With HSE12, we obtain for Ni6BSn2 (Fm-3m) (remark: without LO-TO splitting) a highest zone-center phonon of 631 cm⁻¹.
Calculations on SnIrRhHf (F-43m, no. 216) with HISS (remark: without LO-TO splitting) yield a highest zone-center phonon of 167 cm⁻¹.
With r²SCAN, we obtain for IrTi₂N (R-3m, no. 166) (remark: without LO-TO splitting) a highest zone-center phonon of 598 cm⁻¹.
Calculations on Li₆OTe₂ (Fm-3m, no. 225) with SevenNet-l3i5 (machine-learned potential) (remark: without LO-TO splitting) yield a highest zone-center phonon of 510 cm⁻¹.
With vdW-DF-C09, we obtain for AlCu₄Sc (F-43m, no. 216) (remark: without LO-TO splitting) a highest zone-center phonon of 357 cm⁻¹.
With rVV10, we obtain for CdTlFI₂ (P2₁/m, no. 11) (fixed TlCdFBr₂ cell) (remark: without LO-TO splitting) a highest zone-center phonon of 322 cm⁻¹.
Calculations on CuPd₂Zn (Fm-3m, no. 225) with r²SCAN (remark: without LO-TO splitting) yield a highest zone-center phonon of 210 cm⁻¹.
Calculations on InKO₂ (P6₃/mmc, no. 194) with GGA-PBEsol (remark: without LO-TO splitting) yield a highest zone-center phonon of 496 cm⁻¹.
Calculations on Al₄NiSi (P4/mmm, no. 123) with GGA-PBEsol (remark: doubtful; without LO-TO splitting) yield a highest zone-center phonon of 348 cm⁻¹.
With PET-OMat-S (machine-learned potential), we obtain for Al₃InSbAs₃ (P3m1, no. 156) (-1.5% (10-10) biaxial strain) (remark: without LO-TO splitting) a highest zone-center phonon of 366 cm⁻¹.
Calculations on SnAu₂Sb (R-3m, no. 166) (+1.5% (11-20) biaxial strain, out-of-plane dimension fixed) with HSE (remark: without LO-TO splitting) yield a highest zone-center phonon of 108 cm⁻¹.
Experiment gives In2S3 (tetragonal defect spinel, I41/amd) a highest zone-centre phonon of 367 cm⁻¹ (Raman scattering). With MACE-MPA-0 (machine-learned potential), we obtain for In₂S₃ (Pbcn, no. 60) (remark: without LO-TO splitting) a highest zone-center phonon of 318 cm⁻¹.
With HSE, we obtain for GaAgHf (P-6m2, no. 187) (fixed HfPdGa cell) (remark: without LO-TO splitting) a highest zone-center phonon of 245 cm⁻¹.
Calculations on chi-Co₃W (+1.5% (10-10) biaxial strain) with GGA-PBEsol (remark: without LO-TO splitting) yield a highest zone-center phonon of 300 cm⁻¹.
With MACE-MPA-0 (machine-learned potential), we obtain for ScBa₂O₃ (Immm, no. 71) (+1.5% [001] uniaxial strain, lateral dimensions fixed) (remark: without LO-TO splitting) a highest zone-center phonon of 369 cm⁻¹.
Calculations on PdP₂O₆ (Pmna, no. 53) (uniaxial strain ∥ [100]: +1.5%) with HSE (remark: without LO-TO splitting) yield a highest zone-center phonon of 1224 cm⁻¹.
Experimentally, unstrained ZrS2 (P-3m1) has a highest zone-centre phonon of 335 cm⁻¹ (Raman at room temperature). Calculations on ZrS2 (R-3m) (-0.5% biaxial strain in the (0001) plane) with PET-OMAD-S+D3(BJ) (machine-learned potential) (remark: without LO-TO splitting) yield a highest zone-center phonon of 358 cm⁻¹.
With HSE, we obtain for Al₄Pt (R-3m, no. 166) (remark: without LO-TO splitting) a highest zone-center phonon of 381 cm⁻¹.
Calculations on Cu₄ZrLi (F-43m, no. 216) (+3% shear, axes [110] and [001]) with PET-MAD-S 1.6 (machine-learned potential) (remark: without LO-TO splitting) yield a highest zone-center phonon of 371 cm⁻¹.
Calculations on YWN3 (P21/m) with PET-OMAD-S (machine-learned potential) (remark: without LO-TO splitting) yield a highest zone-center phonon of 938 cm⁻¹.
With HSE, we obtain for KYS2 (R-3m) (remark: without LO-TO splitting) a highest zone-center phonon of 273 cm⁻¹.
With PET-OMat-S (machine-learned potential), we obtain for Pb₅C₄Ge (I-4m2, no. 119) (+1% (001) biaxial strain, out-of-plane dimension fixed) (remark: without LO-TO splitting) a highest zone-center phonon of 477 cm⁻¹.
Calculations on Na3VS2Se2 (Cmm2) with r2SCAN+D3(BJ) (remark: without LO-TO splitting) yield a highest zone-center phonon of 488 cm⁻¹.
With HSE03, we obtain for Co₂TaB₂ (I4/mmm, no. 139) (remark: without LO-TO splitting) a highest zone-center phonon of 652 cm⁻¹.
Calculations on SnNi₃ (I4/mmm, no. 139) (-3% (110) biaxial strain, out-of-plane dimension fixed) with GGA-PBEsol (remark: without LO-TO splitting) yield a highest zone-center phonon of 300 cm⁻¹.
Calculations on GaInAs₂O₈ (P-1, no. 2) (fixed InGaSb₂O₈ cell) with GGA-PBEsol (remark: without LO-TO splitting) yield a highest zone-center phonon of 629 cm⁻¹.
Calculations on Ba₄N₂HI (R-3m, no. 166) (uniaxial strain ∥ [0001]: +2.25%) with r²SCAN (remark: without LO-TO splitting) yield a highest zone-center phonon of 689 cm⁻¹.
With optB88-vdW, we obtain for Rb4CdP2 (R-3m) (remark: without LO-TO splitting) a highest zone-center phonon of 330 cm⁻¹.
With PET-OMat-S+D3(BJ) (machine-learned potential), we obtain for Ca₅Se₄Te (I4/m, no. 87) (remark: without LO-TO splitting) a highest zone-center phonon of 242 cm⁻¹.
With r²SCAN, we obtain for PtZr₆Sb₂ (P-62m, no. 189) (remark: without LO-TO splitting) a highest zone-center phonon of 223 cm⁻¹.
Calculations on SnHf₃O₈ (I-42m, no. 121) (+2.4% (001) biaxial strain) with r²SCAN (remark: without LO-TO splitting) yield a highest zone-center phonon of 690 cm⁻¹.
With GGA-PBEsol, we obtain for scheelite-type HfGeO₄ (uniaxial strain ∥ [100]: +1.2%) (remark: without LO-TO splitting) a highest zone-center phonon of 765 cm⁻¹.